Calculated properties

Cu6InGa (space group P-6m2), neutral In-on-Cu antisite (site 2 of 2), 24-atom cell
functional: PBEsol
density of states within about 0.4 eV of the Fermi level: 0.299 states/eV per atom

TiW6 (space group #148)
functional: PET-OMAD-S (machine-learned potential)
remark: without LO-TO splitting
top optical phonon: 266 cm⁻¹

Mn3Sb, (111)-oriented film, approximately 9 Å thick, with Ni on the outermost Mn sites
functional: PBEsol
work function: 4.55 eV

HfCo2Ga (space group Fm-3m), neutral Co-on-Ga antisite, 32-atom cell, from the pure elements
functional: r²SCAN
defect formation energy: 1.27 eV

TiRh2Al3 (space group P4/mmm), (110) surface, 6.2 Å film
functional: PET-OMAD-S (machine-learned potential)
surface energy: 1.88 J/m²

BaAu2Ga2 (space group #139), neutral H interstitial defect, 25-atom supercell, referenced to the pure elements
functional: r²SCAN+SOC
remark: doubtful: it includes the strain energy of another functional's geometry
defect formation energy: -0.11 eV

V (space group #223), (001) surface, film thickness 6.5 Å
functional: r²SCAN
calculated band gap: 0.00 eV
observed: bulk V (Im-3m): band gap 0 eV (a metal, no gap)

ZrInTe (space group #129), Se-for-Te substitution, site fraction 1/8
functional: PET-OMAD-S (machine-learned potential)
substitution energy: -0.37 eV

WTaAs3 (space group #12), (100) surface, film thickness 11.0 Å
functional: vdW-DF3-opt1
work function: 5.00 eV

Rh5CuAl4 (space group #123), neutral antisite Rh on the Al sublattice (8-fold site), calculated in a cell of 40 atoms
functional: r²SCAN
mean outward shift of the defect site's first shell of neighbours: 0.044 Å
largest shift of a host atom: 0.045 Å

Mo3RuIrPt (space group #38), neutral antisite Mo on the Ir sublattice (site 1 of 2), calculated in a cell of 36 atoms
functional: PBEsol
density of states within about 0.4 eV of the Fermi level: 0.788 states/eV per atom

Sc4Rh2CuZn (space group #166), (10-10) surface, film thickness 3.9 Å
functional: WC
density of states within about 0.2 eV of the Fermi level: 0.851 states/eV per atom